Computed values

## Bi2GaS6Sb (R3m), external pressure of 1.5 GPa
DFT (LDA) results
cell volume per atom: 21.6 Å³ per atom

## AgAlC2Nb4 (P-6m2)
DFT (PBEsol) results
cell volume per atom: 14.6 Å³ per atom

## Cd3MgS6Zn2 (P3m1), -1% isotropic strain within the (11-20) plane
DFT (r2SCAN) results
direction-averaged hole mass mh (harmonic mean): 0.591 m0
E_strained − E_unstrained: 1.560 meV per atom
mean in-plane stress σ∥ (positive = tensile): -0.963 GPa

## CaGa6Ir (P4/mmm)
DFT (PBEsol) results
cell volume per atom: 18.7 Å³ per atom

## C2H7N3O2 (P-1), at 4 GPa
r2SCAN+D3(BJ) results
(V − V0)/V0: -11.13 %

## IrAuF6 (R-3)
BLYP results
ΔHf: -1.35 eV/atom

## TeTi7 (Fm-3m)
SevenNet-0 (machine-learned potential) results
cell volume per atom: 17.9 Å³ per atom

## C5Mo2Si2Ta (P3m1)
SevenNet-l3i5 (machine-learned potential) results
c44: 16.70 GPa
Poisson's ratio νH in the Hill approximation: 0.403
longitudinal sound speed in the polycrystalline material: 6.211 km/s
transverse sound velocity vt of the polycrystalline aggregate: 2.500 km/s
ΘD (elastic): 367.5 K

## Au2SbSn (P4/mmm)
MS-PBEl results
remark: doubtful: the k-mesh, or the interpolation on it, may be too coarse
average DOS within approximately ±0.4 eV of the Fermi level: 0.436 states/eV per atom

## xenon (Fm-3m)
G0W0+BSE results
lowest direct exciton binding energy: 1.589 eV
spectral position of the lowest-energy bright exciton: 7.856 eV
589 nm refractive index with excitonic contributions included: 1.488
measured: Xe (fcc, Fm-3m): exciton binding energy 1.02 eV (Wannier series Rydberg, fitted for n >= 2); Xe (solid, Fm-3m): refractive index 1.443 (at 546.1 nm, solid at the triple point)

## Cr3Mo3Si2 (R-3), [1-100] axis strained uniaxially by +2%
DFT (r2SCAN) results
cell volume per atom: 13.1 Å³ per atom

## W2Cr3N5 (P-6m2)
DFT (PBEsol) results
calculated energy gap: 0.00 eV

## ZrTeSe (P-3m1), on the lattice of PdTeSe
rVV10 results
c33: 164.8 GPa
c44: 68.58 GPa
Poisson's ratio νH in the Hill approximation: 0.376

## C4H10Cl2N10Zn (C2/c)
r2SCAN+rVV10 results
lattice parameter a: 13.18 Å
unit cell dimension b: 9.523 Å
c: 10.83 Å
density: 1.945 g cm⁻³
avg. NN distance rNN: 1.249 Å
β (conventional cell): 122.8 deg
measured: a = 13.358, b = 9.694, c = 10.999 Å (single crystal, 120 K, single-crystal X-ray diffraction, on the paper's own axes)

## Sc2Se (P-3m1)
rev-vdW-DF2 results
cell volume per atom: 22.2 Å³ per atom

## Ga4SbAs3 (P63mc)
r2SCAN50 results
calculated energy gap: 3.08 eV
measured: GaAs0.75Sb0.25 (alloy, F-43m): band gap 1.08 eV (film, 300 K, photoemission)

## AgCuIn6Ni4 (P2/m), [100] axis strained uniaxially by +2.4%
DFT (r2SCAN) results
cell volume per atom: 18.3 Å³ per atom

## La8Cu2Ag (C2/m)
hybrid DFT (HSE06) results
average DOS within approximately ±0.4 eV of the Fermi level: 0.805 states/eV per atom

## Ta3VIr2 (Fmm2), on the lattice of Ta3VCo2
hybrid DFT (HSE06) results
average DOS within approximately ±0.2 eV of the Fermi level: 0.424 states/eV per atom

## CaZnO2 (Pmmn), +2.4% biaxial strain in the (001) plane, other dimensions held
PET-OMAD-S (machine-learned potential) results
E_strained − E_unstrained: 12.70 meV per atom
mean in-plane stress σ∥ (positive = tensile): 7.016 GPa

## sodium carbide (P-6m2)
DFT (LDA) results
cell volume per atom: 12.3 Å³ per atom
measured: NaC (I41/acd): volume 17.13 Å³/atom (diffraction)

## Pt2SmZn2 (P4/mmm)
DFT (PBEsol) results
cell volume per atom: 18.7 Å³ per atom

## BST50 (P4/mmm), using the BaSrZr2O6 cell parameters
r2SCAN+rVV10 results
remark: doubtful
direction-averaged hole mass mh (harmonic mean): 1.315 m0

## Nb5W4 (I4/mmm), -1.5% isotropic strain within the (001) plane
DFT (r2SCAN) results
lattice parameter a: 9.584 Å
c: 3.275 Å
density: 13.25 g cm⁻³
avg. NN distance rNN: 2.763 Å
minimum first-shell coordination distance d_min of Nb: 2.766 Å
largest Nb–ligand distance in the first coordination shell: 3.279 Å

## GaAlS3 (Cmc21), -2.25% biaxial strain in the (010) plane, other dimensions held
rev-vdW-DF2 results
calculated min. direct gap: 2.658 eV

## O5Pb2Ti2 (P4/mmm)
SevenNet-l3i5 (machine-learned potential) results
cell volume per atom: 14.5 Å³ per atom

## C3H5N5 (P21/c), at 4 GPa
rVV10 results
remark: without LO-TO splitting
top zone-centre optical mode: 3135 cm^-1

## C6FeK2MnN6 (Fm-3m)
DFT (LDA) results
calculated energy gap: 1.84 eV

## HfNbS4 (P-3m1), +2.4% [1-100] uniaxial strain, lateral dimensions fixed
MS1 results
average DOS within approximately ±0.4 eV of the Fermi level: 0.355 states/eV per atom

## potassium niobium oxide (Pm-3m)
DD-PBE0 results
lowest photon energy hν with α ≥ 10 μm⁻¹: 3.577 eV
optical reflectance for 589 nm light: 16.81 %
n(589 nm): 2.390
extinction coefficient at 589 nm: 0.000
n(193 nm): 1.763
extinction coefficient at 193 nm: 2.048
measured: KNbO3 (Amm2): refractive index 2.33 (at 633 nm)

## Ag3Co4 (I4/mmm)
PET-OMat-S (machine-learned potential) results
cell volume per atom: 13.9 Å³ per atom

## NiAl2 (Fm-3m), on the lattice of PdAl2
DFT (LDA) results
calculated energy gap: 0.00 eV